DFT results

Calculations on TiVCN (P3m1) with PET-OMat-S (machine-learned potential) yield an atomic volume of 9.5 A^3/atom. With DFT-PBEsol, we obtain for D022 TaAl3 an atomic volume of 15.6 A^3/atom. In experiments on TaAl3 (I4/mmm), the volume is 15.75 Å³/atom (293 K, diffraction).